DFT results

B3 N2 P1 (Imm2), +4.5% shear, axes [001] and [100] by MACE-MPA-0 (machine-learned potential) (remark: without LO-TO splitting) → highest zone-center phonon frequency 692 cm⁻¹
orthorhombic PdS2 (Pbca) by r²SCAN+rVV10 (remark: without LO-TO splitting) → highest zone-center phonon frequency 476 cm⁻¹ [measured: PdS2 (Pbca): highest zone-centre phonon 482 cm⁻¹ (film, 10 nm, polarized Raman)]
Bi1 K1 O6 Sn2 (C2/m) by MACE-MPA-0 (machine-learned potential) (remark: without LO-TO splitting) → highest zone-center phonon frequency 694 cm⁻¹
Ge1 O4 Sn1 (Cmmm) by rev-vdW-DF2 (remark: without LO-TO splitting) → highest zone-center phonon frequency 731 cm⁻¹
K1 Nb1 O3 (Pm-3m), +2.4% uniaxial deformation along [111] by LDA (remark: without LO-TO splitting) → highest zone-center phonon frequency 534 cm⁻¹ [measured: unstrained K1 Nb1 O3 (cubic, Pm-3m): highest zone-centre phonon 826 cm⁻¹ (710 K, LO3 mode, IR reflectance)]
PbSb2O6-type SrSb$_2$O$_6$, -1.2% biaxial strain parallel to (0001) by PBE (remark: without LO-TO splitting) → highest zone-center phonon frequency 638 cm⁻¹
wurtzite InP (P6$_3$mc) by PBE (remark: without LO-TO splitting) → highest zone-center phonon frequency 316 cm⁻¹ [measured: InP (zinc blende, F-43m): highest zone-centre phonon 305 cm⁻¹ (single crystal, 300 K, Raman scattering)]
ZrN (P63/mmc), +1% uniaxial strain along [0001] by PBEsol (remark: without LO-TO splitting) → highest zone-center phonon frequency 448 cm⁻¹
SrC$_2$-II by PBE (remark: without LO-TO splitting) → highest zone-center phonon frequency 1866 cm⁻¹ [measured: SrC2 (I4/mmm): highest zone-centre phonon 1852 cm⁻¹ (Raman)]
Ge1 N8 Sn5 (I-4) by PET-MAD-S 1.6 (machine-learned potential) (remark: without LO-TO splitting) → highest zone-center phonon frequency 755 cm⁻¹
Al2 In1 P3 (P3m1), -3.6% biaxial strain parallel to (0001) by r2SCAN (remark: without LO-TO splitting) → highest zone-center phonon frequency 463 cm⁻¹
Ce1 La1 Se2 Ta2 (P4mm) by SevenNet-l3i5 (machine-learned potential) (remark: without LO-TO splitting) → highest zone-center phonon frequency 180 cm⁻¹
Ca3Ag3PBi2 (P-6) by LDA (remark: without LO-TO splitting) → highest zone-center phonon frequency 258 cm⁻¹
Cd1 Hg1 O7 V2 (C2) by SevenNet-l3i5 (machine-learned potential) (remark: without LO-TO splitting) → highest zone-center phonon frequency 872 cm⁻¹
Hf1 Rh3 (Pm-3m), -3.6% biaxial strain parallel to (001) by SevenNet-l3i5 (machine-learned potential) (remark: without LO-TO splitting) → highest zone-center phonon frequency 199 cm⁻¹
Nb1 O4 Zr1 (P-4m2) by PET-OMat-S (machine-learned potential) (remark: without LO-TO splitting) → highest zone-center phonon frequency 605 cm⁻¹
rock-salt LiCl (Fm-3m), -2% biaxial strain in the (110) plane by PBEsol (remark: without LO-TO splitting) → highest zone-center phonon frequency 254 cm⁻¹ [measured: LiCl (Fm-3m): highest zone-centre phonon 201 cm⁻¹ (film, far-infrared transmission)]
Ge11 Si1 (P3m1) by PBE (remark: without LO-TO splitting) → highest zone-center phonon frequency 370 cm⁻¹
HfNbTi2Si4 (Pmmm) by PET-OMAD-S (machine-learned potential) (remark: without LO-TO splitting) → highest zone-center phonon frequency 384 cm⁻¹
Mo1 Ru1 (P-6m2), -1.2% biaxial strain parallel to (0001) by PBEsol (remark: without LO-TO splitting) → highest zone-center phonon frequency 162 cm⁻¹
Ag2 Cd1 Pb1 (Fm-3m) by PBE (remark: without LO-TO splitting) → highest zone-center phonon frequency 87 cm⁻¹
Cd1 Hg1 S2 (P3m1) by PET-OMat-S (machine-learned potential) (remark: without LO-TO splitting) → highest zone-center phonon frequency 274 cm⁻¹
Ag1 In1 O1 (F-43m) by SevenNet-0 (machine-learned potential) (remark: without LO-TO splitting) → highest zone-center phonon frequency 130 cm⁻¹
orthorhombic BaBr$_2$ by PBEsol (remark: without LO-TO splitting) → highest zone-center phonon frequency 133 cm⁻¹